Calculated properties

Task: estimate the r2SCAN meta-GGA result for Nb$_3$Co$_2$NiSi$_3$ [P3m1, #156].
Answer: lattice constant a 3.854 Å, lattice constant c 10.55 Å, density 6.602 g/cm³ and mean distance to the nearest neighbour 2.399 Å

Q: What does r2SCAN meta-GGA give for BaSrGa2F10 [Imm2] (remark: doubtful)?
A: The lattice constant a is 4.980 Å, the lattice constant b is 14.98 Å and the mean distance to the nearest neighbour is 2.020 Å.

Task: estimate the r2SCAN meta-GGA result for PtNi$_2$In [I$\bar{4}$m2, #119].
Answer: lattice constant a 3.839 Å, lattice constant c 7.591 Å, density 12.68 g/cm³ and mean distance to the nearest neighbour 2.699 Å

Q: What does r2SCAN meta-GGA give for YSc$_2$Hf$_3$N$_6$ [C2/m, #12]?
A: The lattice constant a is 5.587 Å, the lattice constant b is 9.677 Å, the lattice constant c is 5.618 Å, the density is 9.250 g/cm³, the mean distance to the nearest neighbour is 2.233 Å and the β of the conventional cell is 109.3 °.

Task: estimate the r2SCAN meta-GGA result for IrAgCu$_2$Al$_4$ [P3m1, #156] (+0.8% uniaxial deformation along [0001]).
Answer: lattice constant a 4.190 Å, lattice constant c 7.906 Å, density 7.393 g/cm³, mean distance to the nearest neighbour 2.533 Å, shortest distance from Cu to its first shell of neighbours 2.509 Å and longest distance from Cu to its first shell of neighbours 3.243 Å

Task: estimate the HSE06 hybrid DFT result for PbSbSe2I [C2/m] (under 3 GPa pressure).
Answer: lattice constant a 14.07 Å, lattice constant b 4.096 Å, lattice constant c 10.51 Å, density 6.733 g/cm³, mean distance to the nearest neighbour 2.824 Å and shortest distance from I to its first shell of neighbours 3.138 Å

Q: What does DFT (PBEsol) give for RuFe$_2$ZnC [P4/mmm, #123] (P = 5 GPa)?
A: The lattice constant a is 3.736 Å, the lattice constant c is 3.944 Å, the density is 8.752 g/cm³, the mean distance to the nearest neighbour is 2.044 Å, the shortest distance from C to its first shell of neighbours is 1.868 Å and the longest distance from C to its first shell of neighbours is 1.972 Å.

Q: What does DFT (PBEsol) give for TiFe6Ge4Si2 [P6/mmm] (-1.5% uniaxial strain along [1-100]) (remark: doubtful)?
A: The lattice constant a is 4.830 Å, the lattice constant c is 7.817 Å, the density is 7.595 g/cm³, the mean distance to the nearest neighbour is 2.413 Å, the shortest distance from Si to its first shell of neighbours is 2.346 Å and the longest distance from Si to its first shell of neighbours is 2.355 Å.

Q: What does HSE06+D3 give for C$_9$H$_5$N [P$\bar{1}$, #2]?
A: The lattice constant a is 3.897 Å, the lattice constant b is 8.874 Å, the lattice constant c is 10.23 Å, the density is 1.229 g/cm³ and the mean distance to the nearest neighbour is 1.146 Å.

Measurements on C6H14O5 (C2) find a = 10.675, b = 7.35, c = 5.197 Å (on the paper's own axes).
Task: estimate the r2SCAN+D3(BJ) result for C6H14O5 [C2] (at 1.5 GPa).
Answer: lattice constant a 10.40 Å, lattice constant b 7.150 Å, lattice constant c 4.905 Å, density 1.570 g/cm³, mean distance to the nearest neighbour 1.048 Å and shortest distance from H to its first shell of neighbours 0.988 Å

Task: estimate the r2SCAN meta-GGA result for KLaTa$_2$O$_6$ [Fm$\bar{3}$m, #225].
Answer: lattice constant a 8.050 Å, density 8.096 g/cm³ and mean distance to the nearest neighbour 2.179 Å

Q: What does DFT (PBEsol) give for Mn$_3$Al$_2$Ge [Cmmm, #65]?
A: The lattice constant a is 3.799 Å, the lattice constant b is 11.39 Å, the lattice constant c is 3.503 Å, the density is 6.384 g/cm³ and the mean distance to the nearest neighbour is 2.574 Å.

Q: What does r2SCAN meta-GGA give for Ca$_4$As$_2$ClI [R$\bar{3}$m, #166] (R$\bar{3}$m atomic arrangement with 40% mixed pairs)?
A: The lattice constant a is 4.334 Å, the lattice constant c is 42.61 Å, the density is 3.396 g/cm³ and the mean distance to the nearest neighbour is 2.989 Å.

Task: estimate the HSE06 hybrid DFT result for SnPbMg$_2$Se$_2$Te$_2$ [P3m1, #156] (-1% (0001) biaxial strain).
Answer: lattice constant a 4.215 Å, lattice constant c 16.39 Å, density 5.186 g/cm³, mean distance to the nearest neighbour 2.753 Å, shortest distance from Mg to its first shell of neighbours 2.553 Å and longest distance from Mg to its first shell of neighbours 2.926 Å

As measured, unstrained TiS2 (CdI2 type, P-3m1) has a = 3.4, c = 5.69 Å. As measured, unstrained TiS2 (P-3m1) has a density of 3.22 g/cm³ (approximate).
Q: What does r2SCAN+D3(BJ) give for 1T-TiS$_2$ [P$\bar{3}$m1, #164] (+1% uniaxial deformation along [0001])?
A: The lattice constant a is 3.401 Å, the lattice constant c is 5.742 Å, the density is 3.234 g/cm³, the mean distance to the nearest neighbour is 2.416 Å, the shortest distance from S to its first shell of neighbours is 2.416 Å and the longest distance from S to its first shell of neighbours is 2.416 Å.

Q: What does rVV10 give for SnMoS$_4$ [Cm, #8]?
A: The lattice constant a is 5.953 Å, the lattice constant b is 3.437 Å, the lattice constant c is 12.35 Å, the density is 4.567 g/cm³, the mean distance to the nearest neighbour is 2.536 Å and the β of the conventional cell is 99.42 °.

Task: estimate the DFT (PBEsol) result for Pd$_8$Ni$_3$Pt [P1, #1] (+1.6% uniaxial deformation along [100]).
Answer: lattice constant a 5.301 Å, lattice constant b 5.386 Å, lattice constant c 6.822 Å, density 12.26 g/cm³, mean distance to the nearest neighbour 2.593 Å and shortest distance from Pt to its first shell of neighbours 2.570 Å

Task: estimate the r2SCAN meta-GGA result for ordered Ge$_{0.9}$Sn$_{0.1}$ [I$\bar{4}$, #82] (-1.6% (001) biaxial strain).
Answer: lattice constant a 8.965 Å, lattice constant c 5.832 Å, density 5.472 g/cm³, mean distance to the nearest neighbour 2.460 Å, shortest distance from Ge to its first shell of neighbours 2.442 Å and longest distance from Ge to its first shell of neighbours 2.609 Å

Q: What does HSE06 hybrid DFT give for MgSbSe$_2$I [C2/m, #12]?
A: The lattice constant a is 13.51 Å, the lattice constant b is 4.034 Å, the lattice constant c is 10.33 Å, the density is 5.088 g/cm³, the mean distance to the nearest neighbour is 2.691 Å and the β of the conventional cell is 91.67 °.

Q: What does HSE06 hybrid DFT give for Hf$_3$SiO$_8$ [I$\bar{4}$2m, #121]?
A: The lattice constant a is 4.935 Å, the lattice constant c is 10.39 Å, the density is 9.075 g/cm³ and the mean distance to the nearest neighbour is 1.879 Å.

Task: estimate the DFT (PBEsol) result for Hg3SeTe2 [I-4m2] (at 4 GPa).
Answer: lattice constant a 4.441 Å, lattice constant c 18.52 Å, density 8.509 g/cm³, mean distance to the nearest neighbour 2.685 Å, shortest distance from Te to its first shell of neighbours 2.747 Å and longest distance from Te to its first shell of neighbours 2.747 Å

When Ru2CeCP (Cmcm) is measured, a = 3.89 Å (on the paper's own axes).
Task: estimate the r2SCAN meta-GGA result for Ru2CeCP [Cmcm] (+2.25% biaxial strain parallel to (001)).
Answer: lattice constant a 3.948 Å, lattice constant b 11.28 Å, lattice constant c 6.909 Å, density 8.316 g/cm³, mean distance to the nearest neighbour 2.153 Å and shortest distance from Ce to its first shell of neighbours 2.685 Å

When unstrained Cr2B (CuAl2 type, I4/mcm) is measured, a = 5.18, c = 4.32 Å. When unstrained Cr2B (tetragonal, I4/mcm) is measured, the density is 6.53 g/cm³.
Q: What does r2SCAN meta-GGA give for CuAl2-type Cr$_2$B (-2% (001) biaxial strain)?
A: The lattice constant a is 5.006 Å, the lattice constant c is 4.312 Å, the density is 7.055 g/cm³, the mean distance to the nearest neighbour is 2.157 Å, the shortest distance from B to its first shell of neighbours is 2.156 Å and the longest distance from B to its first shell of neighbours is 2.157 Å.

Task: estimate the r2SCAN meta-GGA result for CaCuSb2 [P4/nmm].
Answer: lattice constant a 4.360 Å, lattice constant c 10.13 Å, density 5.986 g/cm³ and mean distance to the nearest neighbour 2.892 Å

Measurements on SbPOCl8 (Pnma) find a = 16.42, b = 8.06, c = 8.93 Å (diffraction, on the paper's own axes).
Q: What does r2SCAN+D3(BJ) give for SbPOCl8 [Pnma] (at 1.5 GPa)?
A: The lattice constant a is 15.76 Å, the lattice constant b is 7.747 Å, the lattice constant c is 8.570 Å, the density is 2.872 g/cm³, the mean distance to the nearest neighbour is 2.069 Å and the shortest distance from Sb to its first shell of neighbours is 2.143 Å.

Q: What does r2SCAN meta-GGA give for ZnSbAs [P3m1, #156] (-3% (0001) biaxial strain)?
A: The lattice constant a is 3.759 Å, the lattice constant c is 5.120 Å, the density is 6.944 g/cm³, the mean distance to the nearest neighbour is 2.679 Å, the shortest distance from Sb to its first shell of neighbours is 2.804 Å and the longest distance from Sb to its first shell of neighbours is 2.873 Å.

Task: estimate the HSE06 hybrid DFT result for SrCaLa$_2$Ag$_2$Te$_6$ [Pm, #6].
Answer: lattice constant a 9.222 Å, lattice constant b 4.399 Å, lattice constant c 9.898 Å, density 5.861 g/cm³, mean distance to the nearest neighbour 3.033 Å and β of the conventional cell 101.9 °

Q: What does DFT (PBEsol) give for Co$_2$NiAl [Fm$\bar{3}$m, #225] (-1.6% uniaxial deformation along [111])?
A: The lattice constant a is 5.565 Å, the density is 7.847 g/cm³, the mean distance to the nearest neighbour is 2.379 Å, the shortest distance from Co to its first shell of neighbours is 2.379 Å, the longest distance from Co to its first shell of neighbours is 2.420 Å and the mean transverse strain is 0.280 %.

Q: What does DFT (PBEsol) give for Mn3GaVSe8 [R3m] (remark: doubtful)?
A: The lattice constant a is 7.138 Å, the lattice constant c is 16.87 Å, the density is 6.138 g/cm³ and the mean distance to the nearest neighbour is 2.383 Å.

Q: What does r2SCAN meta-GGA give for PdAu$_2$In [P3m1, #156] (-0.75% uniaxial deformation along [11$\bar{2}$0])?
A: The lattice constant a is 3.123 Å, the lattice constant c is 8.698 Å, the density is 14.03 g/cm³, the mean distance to the nearest neighbour is 2.779 Å, the shortest distance from In to its first shell of neighbours is 2.728 Å and the longest distance from In to its first shell of neighbours is 3.123 Å.

Task: estimate the r2SCAN meta-GGA result for LaNiGa$_3$ [I4mm, #107] (-0.75% uniaxial deformation along [001]).
Answer: lattice constant a 4.286 Å, lattice constant c 10.15 Å, density 7.244 g/cm³, mean distance to the nearest neighbour 2.534 Å, shortest distance from Ga to its first shell of neighbours 2.353 Å and longest distance from Ga to its first shell of neighbours 2.398 Å

As measured, CuInS2 (I-42d) at ambient pressure has a = 5.523, c = 11.12 Å. As measured, CuInS2 (chalcopyrite, I-42d) at ambient pressure has a density of 4.75 g/cm³.
Task: estimate the HSE06 hybrid DFT result for roquesite (CuInS$_2$) (P = 6 GPa).
Answer: lattice constant a 5.401 Å, lattice constant c 10.95 Å, density 5.042 g/cm³, mean distance to the nearest neighbour 2.312 Å, shortest distance from S to its first shell of neighbours 2.272 Å and longest distance from S to its first shell of neighbours 2.432 Å